Computed values

Sc2Si3Y2 in P-6m2, No. 187, (11-20) surface plane, 4.7 Å slab
functional: r2SCAN
calculated smallest direct gap: 0.210 eV

Cd2Pb3Se5 in C2/m, No. 12
functional: r2SCAN
calculated smallest direct gap: 1.473 eV

CaClPSr in P4/mmm, No. 123, (110) surface plane, 15.2 Å slab
functional: PBE
calculated smallest direct gap: 0.673 eV

MgO3Zn2 in Imm2, No. 44, (010) surface plane, 4.8 Å slab
functional: HSE06@PBE
calculated smallest direct gap: 3.960 eV
lab value: MgO3Zn2 (alloy, P63mc): band gap = 3.99 eV (film, optical transmission)